| Formula | Symmetry | Case | Functional | Result | lab value |
|---|---|---|---|---|---|
| InAlAsSb | Pmm2 | +2.4% uniaxial strain along [010], other dimensions held | HISS+SOC | theoretical smallest direct gap 0.932 eV; strain energy E_s 5.601 meV/atom; applied uniaxial stress (σ > 0 for tension) 2.611 GPa | - |
| MgZnO2 | P-4m2 | at 3 GPa | HSE06 | theoretical smallest direct gap 3.632 eV | MgZnO2 (alloy, P63mc): band gap 4.5 eV (film) |
| GaAl2P2Sb | Imm2 | - | DD-RSH-CAM | theoretical smallest direct gap 1.427 eV | - |
| SrCd2O3 | Immm | on the lattice of SrZn2O3 | DD-r²SCANH | theoretical smallest direct gap 3.518 eV | - |
| AgNa2BiBr6 | R3 | - | DD-PBE0 | theoretical smallest direct gap 4.442 eV | - |
| bcc SeF6 | Im-3m | - | r²SCAN+D3(BJ) | theoretical smallest direct gap 4.906 eV | - |
| KLiCdSe2 | I-4m2 | on the lattice of KLiMgSe2 | HSE06 | theoretical smallest direct gap 2.390 eV | - |
| Ag3PO4 | I-42m | - | TASK | theoretical smallest direct gap 1.829 eV | - |